DFT results

[rigid-ion Morse (force field)] monoclinic Sn₂GeSiO₈ in Pm, (001)-plane biaxial strain: +1%: volume = 10.5 Å³/atom
[r2SCAN meta-GGA] trigonal GeC (germanium carbide) in P3m1, (0001)-plane biaxial strain: -4.5%: volume = 11.0 Å³/atom
[revPBE] orthorhombic TiW in Cmmm: lowest optical phonon at the zone centre (negative if imaginary) = 148.9 cm⁻¹
[r²SCAN+D4] cubic LiBaLaTeO₆ in F4̄3m (remark: doubtful): hole mass (harmonic mean over directions) = 1.299 m_e
[SCAN] trigonal In₄Te₂SeS in P3m1: calculated band gap = 0.28 eV
[SevenNet-l3i5 (machine-learned potential)] rhombohedral Mg₂AuCu₃ in R3̄m: elastic constant C44 = 27.13 GPa
[HSE06 hybrid DFT] rhombohedral Mg₂GeSiO₆ in R3: calculated smallest direct gap = 6.362 eV
[DFT (PBE)] PbSrZr2O6 in Amm2 (remark: doubtful: it includes the strain energy of another functional's geometry): formation energy = -2.87 eV/atom
[DFT (PBE)] Co2NiIn in I4/mmm: formation energy = 0.17 eV/atom
[DFT (PBE)] tetragonal SnZrGe₂ in P4̄m2: mean Fermi velocity = 3.487 10⁵ m/s
[HSEsol] tetragonal Cd₄ZnSe₅ in I4̄m2, uniaxial [001] strain of -0.8%: calculated smallest direct gap = 1.486 eV
[PBE0@PBE] WSTe, sheet, in-plane strain: +1%, biaxial (remark: doubtful): electron affinity = 2.67 eV
[PET-OMAD-S (machine-learned potential)] BaAu5 in P6/mmm, +4.5% uniaxial strain along [1-100]: volume = 21.7 Å³/atom [lab value: unstrained BaAu5 (P6/mmm): volume 21.23 Å³/atom (diffraction)]
[DFT (PBE)] CoMn3Te4 in C2/m: formation energy = -0.08 eV/atom
[SevenNet-0 (machine-learned potential)] rhombohedral Mg₂ZrSiO₆ in R3: elastic constant C44 = 69.77 GPa, Poisson's ratio (Hill average) = 0.266, longitudinal speed of sound in a polycrystal = 7.666 km/s, transverse speed of sound in a polycrystal = 4.332 km/s, elastic Debye temperature = 658.2 K
[DFT (PBE)] Nb7CrN8 in P-3m1: calculated band gap = 0.00 eV